Calculated properties

tetragonal Ag2 Cd4 Pt1 Rh1 [P4/mmm, No. 123] / r2SCAN meta-GGA / formation energy: -0.18 eV per atom
tetragonal Au1 Cl1 Cs1 I2 [I4/mmm, No. 139] / DFT (PBE) / net magnetic moment: 0.00 μB per atom
monoclinic Br8 Fe2 Pd1 [C2/m, No. 12] / r2SCAN+U+rVV10 / formation energy: -0.53 eV per atom
half-Heusler MgNiBi / r2SCAN meta-GGA / formation energy: -0.21 eV per atom
tetragonal Ba1 Cs1 Np1 O6 Zr1 [P4/nmm, No. 129] / r2SCAN meta-GGA / volume: 15.8 Å³ per atom
rhombohedral Br2 P4 Si4 Zn1 [R-3m, No. 166] / r2SCAN meta-GGA / density: 3.07 g/cm³ / energy above competing phases: 44 meV/atom / cohesive energy: 3.68 eV/atom
Li7AsSe2 [I4/mmm] / evGW0 / calculated band gap: 2.69 eV
LiCoO2 [I-42d] / r2SCAN meta-GGA / formation energy: -1.56 eV per atom [lab value: LiCoO2 (R-3m): formation enthalpy -678.1 kJ/mol (powder, 298 K, high-temperature oxide melt drop solution calorimetry)]